DFT results

CdS (Pmmn), (010) surface, 19.1 Å film | HSEsol+SOC | EA: 4.26 eV; vs measured: CdS (P63mc): electron affinity = 4.8 eV (single crystal, photoemission)
Mo15 Ta1 (Pm-3m), W(Mo) (site 2 of 4), sublattice concentration 1/30 | DFT-r2SCAN | unit-cell edge length a: 6.319 angstrom | mean dopant–neighbour distance over the 8 closest atoms: 2.734 angstrom | ΔV_atom/V_atom: 0.051 %
Cl1 Mo1 O5 P1 Rb1 (P4/nmm), (1 0 0) slab, 6.5 Å thick | DFT-PBEsol | surface energy: 0.16 J/m^2
Ba2 O8 Zr3 (C2/m) | DFT-r2SCAN (remark: doubtful) | orientationally averaged effective hole mass (harmonic average): 2.858 m_0
D022 MoNi3 (I4/mmm), neutral V(Mo), Mo-rich case, periodic cell with 36 atoms | r2SCAN+rVV10 | ΔEf: 1.70 eV
CuAl2O4 (I41/amd), Mg substituting for Cu, 1 in 4 | SCAN+rVV10 (remark: doubtful: it includes the strain energy of another functional's geometry) | energy of substitution: -5.46 eV
ordered YbNi2As1.5P0.5 (Amm2) | GAM | electronic DOS in a window of about ±0.4 eV centered on the Fermi energy: 0.506 states/eV per atom | energy of mixing ΔE_mix (reference states: YbNi2P2 and YbNi2As2, both in space group I4/mmm): 2.749 meV/atom
Mn3Ge (R-3m) | SOGGA11 | average volume per atom: 12.9 A^3/atom
ordered MgTe0.75S0.25 (Amm2) | DFT-HSE06 | average distance d_avg from S to the 4 nearest atoms: 2.522 angstrom
GaAl4Sb5 (I-4m2), (100) surface, 8.7 Å film | DFT-r2SCAN | EA: 4.04 eV
O6 Ta1 V1 Zn1 (Cm) | DFT (LDA) (remark: doubtful: it includes the strain energy of another functional's geometry) | ΔEf: -2.60 eV atom⁻¹
ordered Rb4PtAs0.5P1.5 (Cm) | DFT-PBEsol | average volume per atom: 37.2 A^3/atom
ordered Ba0.5Sr0.5Nb2O6 (P2/m) | TM (remark: doubtful: it includes the strain energy of another functional's geometry) | energy of mixing ΔE_mix (reference states: BaNb2O6 and SrNb2O6, both in space group Pbam): 2.940 meV/atom
β-K2SO4-type barium orthosilicate | MACE-MPA-0+D3(BJ) (machine-learned potential) | ΔEf: -3.22 eV atom⁻¹; vs measured: formation enthalpy = -2272.3 kJ/mol (orthorhombic, 298 K)
Sr3Pd4Sb4 (Pmmm), neutral Sr-on-Sb antisite (3-fold site), 33-atom cell, from the pure elements | DFT-HSE06 (remark: doubtful: it includes the strain energy of another functional's geometry) | ΔEf: 1.64 eV
O4 Pt1 Sn1 (P2/m), neutral V(Sn), 24-atom simulation cell | DFT-HSE06 | calculated largest gap near EF: 0.791 eV | calculated HOMO-LUMO energy gap ΔEHL: 0.791 eV | largest local magnetic moment (spin contribution): 0.625 μB